Mo₂S₃Se (R3m), (0001) biaxial strain, ε = -2%
functional: PBE+D3(BJ)
theoretical Eg (direct): 1.587 eV

ZnO (zinc oxide)
functional: GW (G0W0 from PBE)
theoretical Eg (direct): 1.889 eV
expt.: band gap = 3.2 eV (300 K)

NaSi (C2/c)
functional: DFT (PBEsol)
theoretical Eg (direct): 1.220 eV

GaAlN₂ (gallium aluminum nitride) (P3m1)
functional: HSE06@PBE
theoretical Eg (direct): 4.403 eV

ZrSSe (P3m1), +2.4% uniaxial strain along [11-20]
functional: DFT (r2SCAN)
theoretical Eg (direct): 1.332 eV

Sr₂GaVO₆ (strontium gallium vanadium oxide) (Fm3̄m)
functional: hybrid DFT (HSE06)
theoretical Eg (direct): 2.915 eV

spinel MgRh2O4 (Fd-3m), -3% uniaxial strain along [001]
functional: DFT (PBEsol)
theoretical Eg (direct): 1.047 eV

tetragonal BiBrO (P4/nmm), (001) biaxial strain, ε = +2.4%
functional: HSE06@PBE
theoretical Eg (direct): 2.983 eV
expt.: unstrained BiBrO (P4/nmm): smallest direct gap = 3.0 eV (293 K, optical absorption)

CuAu-I AlAs₂Ga, uniaxial ε_[100] = +1%, ε⊥ = 0
functional: GW (G0W0 from PBE)
theoretical Eg (direct): 1.916 eV

Ta₂O₅ (tantalum oxide) (Cmmm), (010) biaxial strain, ε = -1.5%
functional: HSE06@PBE
theoretical Eg (direct): 4.731 eV
expt.: unstrained Ta2O5 (Amm2): band gap = 4.0 eV (powder, diffuse reflectance)

tetragonal O₃PbTi (P4mm), (110) biaxial strain, ε = -1.6%
functional: PBE+U
theoretical Eg (direct): 2.873 eV

Lu₂SSe₂ (P6̄m2)
functional: HSE06@PBE
theoretical Eg (direct): 2.546 eV

thortveitite-type O₇Sc₂Si₂
functional: DFT (r2SCAN)
theoretical Eg (direct): 5.033 eV

PbBi₂Se₄ (lead bismuth selenide), two-dimensional crystal, +1% in-plane uniaxial strain perpendicular to the shortest lattice vector
functional: HSE06@PBE
theoretical Eg (direct): 1.538 eV

wurtzite SiGe (P63mc)
functional: DFT (LDA)
theoretical Eg (direct): 0.404 eV

ScAlN₂ (scandium aluminum nitride) (P4/mmm), (100) biaxial strain, ε = +1.5%
functional: GW (G0W0 from PBE)
theoretical Eg (direct): 1.700 eV

H₂O₃Sn₂ (R3̄)
functional: PBE0@PBE
remark: doubtful: the cells may differ in a second way, such as a distortion that only some of them made, so their differences needn't come from the stated change
theoretical Eg (direct): 3.287 eV

InAlN₂ (indium aluminum nitride) (P6̄m2)
functional: HSE06@PBE
theoretical Eg (direct): 2.137 eV
expt.: Al0.5In0.5N (alloy, wurtzite, P63mc): optical gap = 2.56 eV (film, sputtered on sapphire, degenerate n-type 10^20-10^21 cm-3, Burstein-Moss shifted)

CaZn3O4 (Amm2), +2% biaxial strain in the (010) plane, other dimensions held
functional: HSE06@PBE
theoretical Eg (direct): 2.728 eV

Ge2ZrTiO6 (Fm-3m)
functional: GW (G0W0 from PBE)
theoretical Eg (direct): 1.823 eV

YScAlN₃ (yttrium scandium aluminum nitride) (Amm2), P = 8 GPa
functional: DFT (PBE)
theoretical Eg (direct): 0.405 eV

WO3 (Pm-3m), -1.5% uniaxial strain along [110]
functional: GW (G0W0 from PBE)
theoretical Eg (direct): 2.162 eV
expt.: unstrained WO3 (P21/c): smallest direct gap = 3.5 eV (direct optical gap, photoelectrochemical)

TiO₂ (titanium oxide) (P3₂21), lattice fixed to that of GeO₂
functional: HSEsol
theoretical Eg (direct): 5.278 eV
expt.: unstrained TiO2 (anatase, I41/amd): smallest direct gap = 3.5 eV

Sn3SiC4 (P-43m)
functional: PW91
theoretical Eg (direct): 1.780 eV